| formula | symmetry | functional | result | expt. |
|---|---|---|---|---|
| InLiS2 | Pna21 | r2SCAN+rVV10 | mean atomic volume 22.5 Å^3/atom | volume = 22.43 Å³/atom (diffraction) |
| GaCd2AgS4 | Pmn21 | HSE06+D3 | mean atomic volume 22.7 Å^3/atom | volume = 23.30 Å³/atom (293 K, diffraction) |
| BaLiB9O15 | R-3c | r2SCAN+D3 | mean atomic volume 11.4 Å^3/atom | volume = 11.37 Å³/atom (293 K, diffraction) |
| NaCl-type CaSe | - | vdW-DF2 | elastic modulus C33 99.8 GPa; elastic modulus C44 27.6 GPa; elastic modulus C66 27.6 GPa | - |